DFT results

With DFT-r2SCAN, we obtain for MnCuAs in P4/nmm a largest atomic moment of 3.90 μB, a magnetisation of 0.00 T and a lead of parallel spins over the best other order of -350 meV per magnetic atom. As measured, MnCuAs (tetragonal Cu2Sb type, P4/nmm) has an ordered moment of 3.6 μB (film, for Mn, 300 K, neutron diffraction).